Simulation summary

CaMnSb2 [P4/nmm], +3% biaxial strain in the (001) plane
functional: AM05+U+SOC
net magnetic moment μ: 0.00 μ_B/atom

PbGaF5 [C2/c]
functional: DFT-PBEsol
median of the optical transition energies: 8.704 eV

CrMg2AuN [P4/mmm]
functional: PET-OMat-S (machine-learned potential)
remark: not the ground state
C44: 67.40 GPa
VRH Poisson's ratio: 0.241
isotropic aggregate V_P: 4.660 km/s
transverse acoustic velocity v_T in polycrystalline form: 2.721 km/s
Debye temperature from elastic constants: 368.6 K

LiH3O2 [C2/m], -0.75% biaxial strain in the (001) plane
functional: HSE06+D3
maximum distance from O to its first-shell neighbors: 1.003 angstrom
ε_⊥ (normal to the (001) plane): 0.842 %

Ti2MnIr2PdAl2 [P-4m2]
functional: optB88-vdW
density of electronic states g(E) within roughly 0.2 eV on either side of the Fermi level: 0.324 states/eV per atom

CsCl-type ScRh
functional: PET-OMat-S (machine-learned potential)
V/N: 16.9 A^3/atom
lab value: volume = 16.45 Å³/atom (diffraction)

Ni2Pd4Cu3In3 [P3m1]
functional: PET-OMat-S (machine-learned potential)
formation energy: -0.20 eV atom⁻¹

Al8Te3Se [Amm2]
functional: DFT-r2SCAN
remark: doubtful: it relaxed to a cell whose proportions differ from the given one's by over 8%
lowest Γ-point phonon frequency excluding acoustic modes (imaginary reported as negative): -156.1 cm^-1

CaH2 (calcium hydride) [Fm-3m], +1% biaxial strain in the (001) plane
functional: PET-MAD-S 1.6 (machine-learned potential)
V/N: 13.2 A^3/atom
lab value: unstrained CaH2 (Pnma): volume = 11.98 Å³/atom (diffraction)

AgCuHgGeS4 [Ama2]
functional: DFT-r2SCAN
formation energy: -0.23 eV atom⁻¹

CoRuCuAl2 [P4mm]
functional: DFT-HSE06
density of electronic states g(E) within roughly 0.2 eV on either side of the Fermi level: 0.483 states/eV per atom

Ni8Sn3 [C2/m]
functional: DFT-PBEsol
remark: without LO-TO splitting
top zone-centre optical mode: 258 cm^-1

Ga2Al2NP3 [P3m1], +1.5% uniaxial strain along [0001]
functional: DFT-HSE06
theoretical lowest direct bandgap: 0.761 eV
energy relative to the unstrained structure: 1.996 meV/atom
σ_uniaxial (tensile > 0): 2.652 GPa

sphalerite-type cadmium telluride, +4.5% shear strain between [001] and [110]
functional: B3LYP
theoretical E_g: 1.65 eV
lab value: unstrained CdTe (sphalerite, F-43m): band gap = 1.5 eV (at Γ)

PtAlO4 [P-421m]
functional: OFR2
density of electronic states g(E) within roughly 0.4 eV on either side of the Fermi level: 0.459 states/eV per atom

W3MoO12 [I4mm], +1.2% uniaxial strain along [100]
functional: DFT-HSE06
lowest photon energy hν with α ≥ 10 μm⁻¹: 2.611 eV
reflectance at 589 nm: 18.36 %
refractive index at 589 nm: 2.499
refractive index at 193 nm: 2.096
extinction coefficient k at 193 nm: 1.436

Co4Ga [I4/m], -1.2% biaxial strain in the (001) plane
functional: DFT-PBEsol
energy relative to the unstrained structure: 2.291 meV/atom
average of the two in-plane principal stresses (tension taken as positive): -2.924 GPa

Ag2MgZrSeS3 [Pm]
functional: DFT-PBEsol
Debye temperature from elastic constants: 243.9 K

SrNiCuAu [Pm], +1% biaxial strain in the (100) plane, other dimensions held
functional: DFT-PBEsol
density of electronic states g(E) within roughly 0.2 eV on either side of the Fermi level: 0.475 states/eV per atom
energy relative to the unstrained structure: 1.928 meV/atom
average of the two in-plane principal stresses (tension taken as positive): 1.598 GPa

AlRu7 [P2/m], on the lattice of AlCu7
functional: DFT-PBEsol
density of electronic states g(E) within roughly 0.2 eV on either side of the Fermi level: 0.856 states/eV per atom

BaPbAl4S8 [P422]
functional: DFT-r2SCAN
V/N: 24.5 A^3/atom

KCuIn2Se4 [I-42m]
functional: DFT-PBEsol
V/N: 29.0 A^3/atom

ScAl3S4F4 [P3m1]
functional: rVV10
C33: 25.51 GPa
C44: 11.60 GPa
VRH Poisson's ratio: 0.314

CsRb3Cd4O2Te4 [P1]
functional: DFT-r2SCAN
density ρ: 5.141 g/cc
average nearest-neighbour interatomic distance: 2.607 angstrom
length of lattice vector a: 7.264 angstrom
unit cell dimension b: 7.895 angstrom
lattice parameter c: 9.124 angstrom
average Te-site bond length (3 nearest neighbors): 2.907 angstrom

KGaTe2 [I-42d]
functional: AM05
theoretical E_g: 1.43 eV

C5H8F4N2O [C2/c], -0.75% biaxial strain in the (001) plane
functional: r2SCAN+D3(BJ)
maximum distance from N to its first-shell neighbors: 1.463 angstrom

Li2BeSnSe4 [I-4], at 0.5 GPa
functional: DFT-HSE06
theoretical E_g: 2.91 eV

Na2TlPS4 [I-42m]
functional: DFT-PBEsol
static dielectric constant: 22.6

InGeTe3 [R-3], -1.5% biaxial strain in the (0001) plane
functional: HSE06+D3
length of lattice vector a: 7.012 angstrom
lattice parameter c: 22.12 angstrom
density ρ: 6.032 g/cc
average nearest-neighbour interatomic distance: 2.613 angstrom
shortest Te–neighbor distance in the first coordination shell: 2.558 angstrom
maximum distance from Te to its first-shell neighbors: 2.558 angstrom
lab value: unstrained InGeTe3 (R-3): a = 7.086, c = 21.206 Å (single crystal, 293 K, single-crystal X-ray diffraction)

ScSi2 [P6/mmm]
functional: r2SCAN-L
formation energy: -0.30 eV atom⁻¹

AuInSn4 [I-4m2]
functional: DFT-r2SCAN
density ρ: 8.355 g/cc
average nearest-neighbour interatomic distance: 2.897 angstrom
length of lattice vector a: 5.752 angstrom
lattice parameter c: 9.451 angstrom
average In-site bond length (6 nearest neighbors): 2.991 angstrom

MnAl6 [Cmcm], -1.6% uniaxial strain along [010]
functional: r2SCAN-L
density of electronic states g(E) within roughly 0.4 eV on either side of the Fermi level: 0.322 states/eV per atom